First-principles data

With MACE-MPA-0 (machine-learned potential), we obtain for orthorhombic SiGe$_{7}$ [#25] a lowest optical phonon at the zone centre (negative if imaginary) of 80.53 cm⁻¹.
Calculations on trigonal HfSeS [#164] ((0001) plane strained biaxially by +3%) with optB88-vdW yield a mean electron mass of 0.73 electron masses.
Calculations on monoclinic In$_{2}$GeSiO$_{7}$ [#8] with DFT (PBE) yield a volume of 12.9 Å³ per atom.
With HSE06 hybrid DFT, we obtain for a sheet of CdCl2 (+0.8% biaxial strain in its plane) an ionization potential of 8.88 eV.
With SCAN, we obtain for tetragonal Na$_{2}$BaNBr [#123] ((110) plane strained biaxially by +3%) a density of states within about 0.2 eV of the Fermi level of 0.229 states/eV per atom.
With rVV10, we obtain for tetragonal Pb$_{2}$OS [#115] a lattice constant a of 4.748 Å, a lattice constant c of 4.194 Å, a density of 8.122 g/cm³ and a mean distance to the nearest neighbour of 2.675 Å.
With DFT-LDA, we obtain for Hf2SSe3 [P3m1] (-1% biaxial strain in the (0001) plane) (remark: doubtful: the gap is so narrow that the bands may be crossed or inverted) a calculated band gap of 0.02 eV. In the lab, unstrained Hf2SSe3 (alloy, P-3m1) shows a band gap of 1.35 eV (300 K, optical absorption edge).
Calculations on trigonal TiSi$_{3}$C$_{4}$ [#156] with SevenNet-0 (machine-learned potential) yield a bulk modulus of 202 GPa.
Calculations on monoclinic Ti$_{2}$GaSeS$_{2}$ [#5] with DFT (PBE) yield a density of states within about 0.2 eV of the Fermi level of 0.651 states/eV per atom.
Calculations on monoclinic ZrTi$_{7}$N$_{8}$ [#12] ((001) plane strained biaxially by +0.5%) with PET-OMat-S (machine-learned potential) yield an energy relative to the unstrained cell of 0.697 meV/atom and a mean in-plane stress, positive in tension of 2.258 GPa.
Calculations on cubic Y$_{3}$TlZnP$_{4}$ [#215] (at a pressure of 2 GPa) with DFT-LDA yield a volume of 27.0 Å³ per atom.
With DFT-LDA, we obtain for rhombohedral Ta$_{2}$Zr$_{2}$C$_{3}$Si [#160] a density of 9.646 g/cm³, a mean distance to the nearest neighbour of 2.281 Å, a lattice constant a of 3.209 Å, a lattice constant c of 35.24 Å and a mean distance from the Zr site to its first shell of neighbours of 2.287 Å.
Calculations on tetragonal Mg$_{2}$HgSeTe$_{2}$ [#119] (at the lattice parameters of Cd$_{2}$HgSeTe$_{2}$) with WC yield a calculated band gap of 0.71 eV.
Calculations on hexagonal SrCaO$_{2}$ [#187] with rigid-ion Morse (force field) yield a volume of 15.3 Å³ per atom.
With EAM (force field), we obtain for monoclinic PtAgCu$_{4}$ [#6] ((001) plane strained biaxially by +1%) a volume of 13.2 Å³ per atom.
With revPBE, we obtain for γ-pentatantalum trisilicide (remark: doubtful: it includes the strain energy of another functional's geometry) an energy of formation of -0.49 eV per atom. As measured, Ta5Si3 (I4/mcm) has a formation enthalpy of -76 kcal/mol (298 K).
Calculations on monoclinic LuScSi$_{2}$O$_{7}$ [#5] ((001) plane strained biaxially by -3%) with DFT (PBEsol) yield a longest distance from Si to its first shell of neighbours of 1.640 Å and a strain normal to the (001) plane of 3.173 %.
With HSE06 hybrid DFT, we obtain for CdSnCl4 [C2/m] (on the lattice of PbSnCl4) a calculated smallest direct gap of 4.071 eV.
Calculations on 1T-tin diselenide [#164] (+1.5% [1$\bar{1}$00] uniaxial strain, lateral dimensions fixed) with DFT-LDA yield an energy relative to the unstrained cell of 1.949 meV/atom and a uniaxial stress, positive in tension of 1.657 GPa.
Calculations on fcc cobalt with DFT-LDA yield an elastic Debye temperature of 548.6 K. When Co (Fm-3m) is measured, the Debye temperature is 410 K (cubic).
With DFT (PBE), we obtain for monoclinic MgZn$_{5}$S$_{6}$ [#8] (uniaxially strained by +3% along [001]) a calculated smallest direct gap of 2.098 eV.
Calculations on tetragonal Mg$_{2}$TlInH$_{6}$ [#123] with r2SCAN+rVV10 yield a calculated smallest direct gap of 2.252 eV.
Calculations on tetragonal Au$_{2}$CuSn [#99] with PET-MAD-S 1.6 (machine-learned potential) yield a volume of 17.9 Å³ per atom.
With PET-OMAD-S (machine-learned potential), we obtain for monoclinic Co$_{3}$NiSi$_{8}$ [#12] (uniaxially strained by -1% along [010]) a volume of 12.5 Å³ per atom.